- K2MgSnI6 (P312): r2SCAN, of the electrons alone, at long wavelengths refractive index 1.975, optical birefringence 0.178
- Sc2ZrO5 (Cmcm): r2SCAN, of the electrons alone, at long wavelengths refractive index 1.991, optical birefringence 0.047
- SrTiSiO5 (C2/c): r2SCAN, of the electrons alone, at long wavelengths refractive index 2.032, optical birefringence 0.227
- LiInW2O8 (C2/c): r2SCAN, of the electrons alone, at long wavelengths refractive index 2.089, optical birefringence 0.153
- Ca3PN (R-3c): r2SCAN, of the electrons alone, at long wavelengths refractive index 2.611, optical birefringence 0.012
- NaBeSi2P (P3m1): r2SCAN, of the electrons alone refractive index 3.078, optical birefringence 0.315
- orthorhombic Y2TiO5 (Pnma): r2SCAN, of the electrons alone, at long wavelengths refractive index 2.031, optical birefringence 0.044
- Ca3Tb2Si3O12 (Ia-3d): PBEsol, of the electrons alone, at long wavelengths refractive index 1.865, optical birefringence 0.000
- cubic BAs (F-43m): r2SCAN, of the electrons alone refractive index 3.053, optical birefringence 0.000; vs lab value: refractive index = 3.04 (zincblende, at 908 nm)
- norsethite BaMg(CO3)2 (R-3m): r2SCAN, of the electrons alone, at long wavelengths refractive index 1.642, optical birefringence 0.178; vs lab value: refractive index = 1.519 (at 589 nm, along c, 298 K, immersion)
- Rb2UZrO6 (Fm-3m): LDA, of the electrons alone, at long wavelengths refractive index 2.285, optical birefringence 0.000
- MgGa2Te4 (I-4): r2SCAN, of the electrons alone, at long wavelengths refractive index 2.752, optical birefringence 0.085
- LiTlO2 (R-3m): r2SCAN, of the electrons alone refractive index 2.239, optical birefringence 0.291
- NaLiV2O6 (C2/c): r2SCAN, of the electrons alone, at long wavelengths refractive index 1.857, optical birefringence 0.190
- Rb3TaO4 (Cm): r2SCAN, of the electrons alone, at long wavelengths refractive index 1.577, optical birefringence 0.026
- Cu3In7Sn2S16 (Pmm2): r2SCAN, of the electrons alone, at long wavelengths refractive index 2.913, optical birefringence 0.073
- Y2SiO4(CO3) (P-1): r2SCAN, of the electrons alone, at long wavelengths refractive index 1.819, optical birefringence 0.087; vs lab value: refractive index = 1.824 (iimoriite, at 589 nm, triclinic mineral)
- RbAt (Fm-3m): r2SCAN, of the electrons alone refractive index 1.725, optical birefringence 0.000
- LiBe2F5 (P2_1): r2SCAN, of the electrons alone, at long wavelengths refractive index 1.338, optical birefringence 0.001
- NdAgTi2O6 (R32): r2SCAN, of the electrons alone, at long wavelengths refractive index 2.571, optical birefringence 0.044
- Cs2ZrSnTe4 (P2/c): r2SCAN, of the electrons alone, at long wavelengths refractive index 3.181, optical birefringence 1.227
- Li3CuCl4 (Pm-3m): r2SCAN, of the electrons alone, at long wavelengths refractive index 1.886, optical birefringence 0.000
- NaLiTa2N4 (R-3m): r2SCAN, of the electrons alone, at long wavelengths refractive index 2.845, optical birefringence 1.085
- ZrAuTl (F-43m): r2SCAN, of the electrons alone refractive index 4.796, optical birefringence 0.000